Computed values

Within PBE0, β-magnesium silicide is found to have a G (polycrystalline average) of 50.6 GPa, an isotropic Young's modulus of 118 GPa, an effective isotropic Poisson ratio of 0.165, a C$_{11}$ of 128 GPa, a C$_{12}$ of 24.1 GPa and a C$_{13}$ of 24.1 GPa. In experiments on Mg2Si (Fm-3m), the shear modulus is 47.6 GPa (Voigt average from measured stiffnesses), the Young's modulus is 117.7 GPa, the Poisson's ratio is 0.18, the C11 is 121 GPa (single crystal, 298 K, adiabatic) and the C12 is 22 GPa (single crystal, 298 K, adiabatic).
α-Ti in P63/mmc was studied in vdW-DF3-opt2, where its volume equals 17 Å3/atom. As measured, Ti (P63/mmc) has a volume of 17.64 Å³/atom (diffraction).
Within r2SCAN0, potassium zinc cyanide in Fd$\bar{3}$m is found to have an a-axis length of 12.510 angstrom. In the lab, it shows a = 12.57 Å (H1_1 (spinel type), diffraction).
indium vanadate in Cmcm was studied in DFT (PBE), where its volume equals 14 Å3/atom. In the lab, it shows a volume of 13.53 Å³/atom (diffraction).
cooperite (platinum monosulfide) was studied in r2SCAN0, where its volume equals 18 Å3/atom. Measurements on it find a volume of 18.36 Å³/atom (diffraction).
B20 RuGe was studied in r2SCAN+D4, where its volume equals 14 Å3/atom.
Within HSE06, corrected for spin-orbit coupling, antifluorite lithium telluride is found to have an enthalpy of formation of -1.2 eV per atom. In the lab, it shows a formation enthalpy of -85 kcal/mol, or -1.23 eV/atom (298 K).
δ-AuSn was studied in PET-MAD (a learned potential that was trained on r2SCAN), at its own relaxed structure and not DFT's, where its volume equals 23 Å3/atom. In experiments on AuSn (P63/mmc), the volume is 22.35 Å³/atom (diffraction).
Within optB88-vdW, Cd$_4$As$_2$Br$_3$ in Pa$\bar{3}$ is found to have a volume of 29 Å3/atom. When it is measured, the volume is 27.95 Å³/atom (150 K, diffraction).
Within r2SCAN+rVV10, rock-salt TaC in Fm-3m is found to have a C$_{33}$ of 771 GPa, a C$_{44}$ of 192 GPa and a C$_{66}$ of 192 GPa. Experimentally, TaC (Fm-3m) has a C44 of 153 GPa (B1, single crystal, ultrasonics).
α-magnesium hydride in P4$_2$/mnm was studied in HSE06+D3, where its calculated electronic band gap equals 4.9 eV.
ferric oxychloride in Pmmn was studied in HSEsol, where its a-axis length equals 3.281 angstrom, its b-axis length equals 3.742 angstrom and its lattice constant c equals 8.329 angstrom. In the lab, it shows a = 3.79 Å (on the paper's own axes).
Within r2SCAN+D3, PdIn in Pm-3m is found to have a longitudinal elastic wave velocity of 4.25 km s⁻¹, a shear wave velocity of 1.89 km s⁻¹ and a Debye temperature of 241 K.
sodium iodide in Fm$\bar{3}$m was studied in revPBE+D3, where its NAC-corrected ω$_{max}$ at Γ equals 185 cm-1 and its long-wavelength LO phonon frequency ω$_{LO}$ equals 185 cm-1. Measurements on it find a zone-centre LO phonon of 176 cm⁻¹ (NaCl type).
Within SCAN, chalcopyrite copper gallium disulfide is found to have an enthalpy of formation of -0.7 eV per atom.
rutile MgF2 in P42/mnm was studied in r2SCAN-L, where its volume equals 11 Å3/atom. Experimentally, it has a volume of 10.73 Å³/atom (diffraction).